DFT results

PET-OMAD-S (machine-learned potential) gives CuAlTe2 [P3m1] (-2% biaxial strain in the (0001) plane) a V/N of 26 Å³ per atom. LDA+SOC predicts that LiSi [Immm] has a density of electronic states g(E) within roughly 0.2 eV on either side of the Fermi level of 0.175 states/eV per atom and a Fermi velocity averaged over the Fermi surface of 6.376 10⁵ m/s. PBE0@PBE gives LuYO3 (lutetium yttrium oxide) [P3m1] a theoretical Eg (direct) of 6.661 eV. GFN1-xTB (tight binding) gives Ga4P2AsSb [Amm2] (uniaxial [100] strain of +3%, laterally clamped) an elastic strain energy of 7.104 meV/atom and a tension-positive uniaxial stress of 2.969 GPa. DFT-PBEsol gives MgCd2HgS4 (magnesium cadmium mercury sulfide) [P1] (ordered, space group P1, 67% unlike pairs) a directional harmonic mean hole mass ⟨1/mh*⟩⁻¹ of 0.384 m_0 and a relative energy vs. Cm ordering of -0.498 meV/atom. DFT-PBEsol gives TaMo2N3 [P-3m1] (-0.75% biaxial strain in the (10-10) plane) a lattice parameter c of 16.97 Å, a theoretical density of 11.51 g/cm³, a mean nearest-neighbor separation of 2.165 Å, a d_min(Ta–first shell) of 2.182 Å, a maximum first-shell bond length around tantalum of 2.189 Å and a strain component in the direction normal to (10-10) of 0.652 %. DFT-PBE gives Mn3CoNi4 intermetallic [Cmmm] (under biaxial strain of -1.6% in the (001) plane) a theoretical band-gap energy of 0.0 eV. GFN1-xTB (tight binding) gives B3P2As [Cm] a V/N of 12 Å³ per atom. DFT-r2SCAN gives V2MnCoSb2 (vanadium manganese cobalt antimonide) [R3m] a V/N of 16 Å³ per atom. SevenNet-l3i5 (machine-learned potential) gives K5AgSe3 (potassium silver selenide) [P-62m] an elastic tensor component C44 of 1.82 GPa and a Poisson's ratio (Voigt–Reuss–Hill average) of 0.381. PBE+U predicts that LiGaVO4 (lithium gallium vanadium oxide) [C2/c] has an E_form of -2.4 eV atom⁻¹. DFT-PBE gives BiRuFe2O6 (bismuth ruthenium iron oxide) [R3] a cell parameter a of 5.347 Å, a lattice parameter c of 14.37 Å, a theoretical density of 7.251 g/cm³, a mean nearest-neighbor separation of 1.997 Å, a d_min(O–first shell) of 1.939 Å and a maximum first-shell bond length around oxygen of 2.193 Å. DFT-PBE gives Mg2ZnO3 [P-3m1] a V/N of 10 Å³ per atom. GW (G₀W₀@PBE) predicts that GaB2N2P [P3m1] (at p = 5 GPa) has a theoretical band-gap energy of 1.4 eV. PBE+D3(BJ) predicts that Hf2ZrS6 (hafnium zirconium sulfide) [P-3m1] has a minimum optical phonon frequency ω_min at the Γ point (imaginary modes negative) of 22.58 1/cm, a one-third of the trace of the high-frequency dielectric tensor of 9.429 and an isotropically averaged refractive index n(λ → ∞) of 3.071. DFT-PBE gives zinc-blende GaSb [F-43m] (+3% biaxial strain in the (001) plane, other dimensions held) an elastic strain energy of 15.88 meV/atom and an average of the two in-plane principal stresses (tension taken as positive) of 2.619 GPa. PW91 gives WTiO4 (tungsten titanium oxide) [Cmmm] a density of electronic states g(E) within roughly 0.2 eV on either side of the Fermi level of 0.596 states/eV per atom. PBE+D3(BJ) predicts that MgHgI4 (magnesium mercury iodide) [P-4m2] (under biaxial strain of +1.5% in the (001) plane) (remark: without LO-TO splitting) has a highest optical phonon frequency at Γ of 291 1/cm. DFT-PBEsol gives zinc-blende aluminum monophosphide [F-43m] a theoretical band-gap energy of 1.5 eV. Experimentally, AlP (F-43m) has a band gap of 2.45 eV (300 K, indirect absorption edge). DFT-PBEsol predicts that TaNb2CuAl7 intermetallic [Cm] has a theoretical density of 5.986 g/cm³, a mean nearest-neighbor separation of 2.670 Å, a cell parameter a of 9.510 Å, a lattice parameter b of 3.778 Å, a lattice parameter c of 9.843 Å and a ∠(a, c) of the conventional cell of 103.8 °. DFT-r2SCAN predicts that rhombohedral bismuth iron oxide (at p = 10 GPa) has a theoretical Eg (direct) of 1.799 eV. PET-MAD-S 1.6 (machine-learned potential) predicts that Sr4AlVO8 (strontium aluminum vanadium oxide) [C2/m] has a B0 of 130 GPa. DFT-PBEsol predicts that TiSiC2 [P63mc] (under biaxial strain of -3% in the (0001) plane) has a directional harmonic mean hole mass ⟨1/mh*⟩⁻¹ of 0.320 m_0, an elastic strain energy of 23.61 meV/atom and an average of the two in-plane principal stresses (tension taken as positive) of -11.36 GPa. PET-MAD-S 1.6 (machine-learned potential) predicts that CdSnHg2Te4 (cadmium tin mercury telluride) [Pmmm] (remark: without LO-TO splitting) has a highest optical phonon frequency at Γ of 116 1/cm.